We ran hybrid DFT (HSE06) on Fr1 Na1 Rb1 Sb1 (space group P-3m1) and found that its calculated lowest direct bandgap is 0.703 eV, its modulus of rigidity (Hill average) is 6.32 GPa, its VRH-averaged elastic modulus E is 15.53 GPa, its c11 is 24.94 GPa, its c12 is 8.12 GPa and its c13 is 6.61 GPa.

We ran GW (G0W0 from HSE06) on Al2SnSe (space group I-42d) (at 4 GPa) and found that its calculated lowest direct bandgap is 1.988 eV.

We ran DFT (LDA) on C22H18N4O6S2 (space group P21/c) (under uniaxial strain of +0.5% in the [100] direction) and found that its calculated lowest direct bandgap is 1.510 eV.

When O19 Ta7 Y1 (space group P-6c2) is calculated with AM05, the calculated lowest direct bandgap is 3.269 eV.

We ran RS-DDH on C20H8Se2 (space group P21/c) and found that its calculated lowest direct bandgap is 3.241 eV.

When Li1 Lu1 S2 (space group R-3m) (under biaxial strain of -1.5% in the (0001) plane) is calculated with SCAN, the calculated lowest direct bandgap is 3.504 eV.

When ordered W0.5Mo0.5S1.25Te0.75 (space group P3m1) is calculated with rev-vdW-DF2 (remark: doubtful: the gap is so narrow that the bands may be crossed or inverted), the calculated lowest direct bandgap is 0.668 eV.

When MgBeZn4S6 (space group Cm) is calculated with r2SCANh, the calculated lowest direct bandgap is 3.887 eV.

We ran M08-HX on N2 O1 Si2 (space group Cmc21) and found that its calculated lowest direct bandgap is 8.270 eV.

We ran DFT-PBEsol on In1 N3 W1 (space group Pmc21) ((001) plane strained biaxially by +3%, remaining dimensions unchanged) and found that its calculated lowest direct bandgap is 1.005 eV.

We ran HSE12 on Cs2AgAuS2 (space group P-6m2) and found that its calculated lowest direct bandgap is 0.647 eV and its hole conductivity effective mass (directional harmonic mean) is 0.140 m0.

We ran hybrid DFT (HSE06) on CdAl2O4 (space group P-42m) and found that its calculated lowest direct bandgap is 4.161 eV, its modulus of rigidity (Hill average) is 42.89 GPa, its VRH-averaged elastic modulus E is 114.5 GPa, its c11 is 146.3 GPa, its c12 is 114.7 GPa and its c13 is 82.10 GPa.

We ran DFT (LDA) on S5 Te1 Zn6 (space group C2) and found that its calculated lowest direct bandgap is 1.420 eV.

When Cd1 F6 Zr1 (space group P-31c) is calculated with hybrid DFT (HSE06), the calculated lowest direct bandgap is 8.136 eV.

We ran DFT (r2SCAN) on Ca3V2O8 (space group C2/m) (-2.25% uniaxial strain along [010], other dimensions held) and found that its calculated lowest direct bandgap is 4.036 eV. As measured, unstrained Ca3V2O8 (R3c) has a band gap of 3.55 eV (powder, UV-vis diffuse reflectance).

When Ba1 Mg1 O6 Sn2 (space group R3) is calculated with mBJ, the calculated lowest direct bandgap is 4.014 eV.